Computed values

crystal & symmetry & case & theory & remark & result & observed \\
\hline
anatase-type ZrO2 & I41/amd & -3% biaxial strain in the (110) plane & LDA & without LO-TO splitting & top optical phonon 640 cm⁻¹ & unstrained ZrO2 (monoclinic, P21/c): highest zone-centre phonon = 753 cm⁻¹ (powder, Raman spectroscopy) \\
VZrS4 & - & two-dimensional structure & PBEsol & - & energy of formation -1.15 eV per atom & - \\